DFT results

Within MS1, InAl4Sb3As2 (space group I-4m2) is found to have a formation energy per atom of -0.30 eV/atom.
Within rev-vdW-DF2, HfTaB2 (space group Amm2) is found to have a V/N of 12.0 Å³ per atom.
HfNb₄ (space group R-3m) was studied in LDA, where its average DOS within approximately ±0.2 eV of the Fermi level equals 1.425 states/eV per atom.
Within PBEsol, Hf₃C₂O (space group P-3m1) (remark: without LO-TO splitting) is found to have a maximum zone-center phonon frequency (no LO-TO splitting) of 631 cm^-1.
Within r²SCAN+rVV10, Cs₂Hg₃Pb₂S₈ (space group P-1) (remark: doubtful: it includes the strain energy of another functional's geometry) is found to have a formation energy per atom of -0.55 eV/atom.
RbKZnSn (space group P2₁/m) (+2.4% (001) biaxial strain) was studied in PBEsol, where its elastic strain energy equals 1.769 meV/atom and its mean in-plane normal stress in the tension-positive convention equals 0.324 GPa.
Within r2SCAN, Fe5Ir (space group Cmmm) is found to have a formation energy per atom of -0.12 eV/atom.
aluminum monoxycarbide (space group P-4m2) (-2% (001) biaxial strain) was studied in LDA, where its calculated bandgap equals 0.63 eV.
CdZn₃Se₂STe (space group Cm) was studied in r2SCAN, where its mean distance between the zinc site and the 4 closest atoms equals 2.490 Å.
Within r2SCAN, In2Ga2AlSb5 (space group R3m) is found to have a V/N of 31.5 Å³ per atom.
Within r²SCAN+rVV10, rhombohedral graphite (carbon) (+2% [11-20] uniaxial strain, lateral dimensions fixed) is found to have a lowest Γ-point phonon frequency excluding acoustic modes (imaginary reported as negative) of 880.8 cm^-1.
ScTaB₂ (space group Amm2) was studied in PBEsol, where its lowest Γ-point phonon frequency excluding acoustic modes (imaginary reported as negative) equals 251.5 cm^-1, its λ_ep equals 0.351 and its electron mean free path at 300 K equals 5.989 nm.
Within PBEsol, V₅Mo₃ (space group Pmm2) is found to have a calculated bandgap of 0.00 eV.
Ca₂SeTe (space group R-3m) was studied in PBEsol on HSE06 bands + SOC, where its 300 K electron mobility averaged over x, y and z equals 76.11 cm2/V·s, its electron mobility in the ab plane at 300 K equals 76.54 cm2/V·s, its μ_n (∥ c, T = 300 K) equals 75.27 cm2/V·s, its hole mobility at 300 K averaged over x, y and z equals 63.61 cm2/V·s, its μ_h,ab (300 K) equals 77.91 cm2/V·s and its hole mobility parallel to c at T = 300 K equals 35.02 cm2/V·s.
Within vdW-DF3-opt2, La₃ScS₆ (space group P3m1) is found to have a hole effective mass m_h* harmonically averaged over directions of 0.574 m₀.
Within r2SCAN, Na₂LaTlI₆ (space group R3) (at a pressure of 3 GPa) is found to have a lowest Γ-point phonon frequency excluding acoustic modes (imaginary reported as negative) of 25.85 cm^-1, a relative permittivity ε_r (electronic contribution, averaged over directions) of 4.257, a n_∞ (orientational average) of 2.063 and a double refraction (n_e − n_o) of -0.019.
Within HSE06, AuAl (space group P213) is found to have a calculated bandgap of 0.00 eV. As measured, AuAl (phase not stated) has a band gap of 0 eV (metallic, no gap).
Cu2ZnSnSe4 (space group I-42m) (-0.8% uniaxial strain along [110]) was studied in HSE06, where its calculated bandgap equals 0.70 eV. When unstrained Cu2ZnSnSe4 (I-4) is measured, the band gap is 1.0 eV.
Within optPBE-vdW, GaBP₂ (space group R3m) is found to have a V/N of 16.3 Å³ per atom.
K₃RbSn₂As₄ (space group Cm) was studied in HSE06, where its formation energy per atom equals -0.48 eV/atom.
Zr2SSe2Te (space group Cm) was studied in rev-vdW-DF2, where its average DOS within approximately ±0.2 eV of the Fermi level equals 0.120 states/eV per atom.
Mg₃Zn₂Se₂Te₃ (space group R3m) (+3% (10-10) biaxial strain) was studied in PBEsol (remark: doubtful), where its relative permittivity ε_r (electronic contribution, averaged over directions) equals 6.680 and its n_∞ (orientational average) equals 2.585.
Within PBEsol, In3B2P4Sb (space group R3m) is found to have an average DOS within approximately ±0.2 eV of the Fermi level of 0.296 states/eV per atom.
Within r²SCAN50, Ti₄Pt₄PbSi₃ (space group I-42m) is found to have a calculated bandgap of 3.37 eV.
Within LDA, TaNbGa₂ (space group Pm) is found to have a V/N of 15.8 Å³ per atom.
Within HSE06, ZrPtAl (space group P63/mmc) is found to have a calculated bandgap of 0.00 eV.
Within rVV10, manganese ditelluride (space group P-3m1) is found to have a K_0 of 36 GPa. In experiments on MnTe2 (pyrite, Pa-3), the bulk modulus is 32.4 GPa.
Mn₂FePt₉ (space group P-3m1) was studied in r2SCAN, where its V/N equals 14.9 Å³ per atom.
MgPt (space group P4/mmm) was studied in HSE06, where its calculated bandgap equals 0.00 eV.
Within rVV10, ScBiSb₂Se₂Te₄ (space group Pm) is found to have a shear modulus (VRH average) of 18.84 GPa, a Young's modulus E in the Hill approximation of 47.35 GPa, a highest Γ-point phonon frequency of the simulation cell of 209.9 cm^-1, a ΔH_mix relative to ScSb₃Se₂Te₄ (Pm) and ScBi₃Se₂Te₄ (Pm) of -0.747 meV/atom and a ν_H of 0.257.
Cd₂Zn₄S₃Se₃ (space group P3m1) (-0.5% (10-10) biaxial strain) was studied in PBEsol, where its V/N equals 22.4 Å³ per atom.
Within PET-OMat-S (machine-learned potential), Al2Se3 (space group R-3c) (on the lattice of Cr2Se3) (remark: without LO-TO splitting) is found to have a maximum zone-center phonon frequency (no LO-TO splitting) of 365 cm^-1.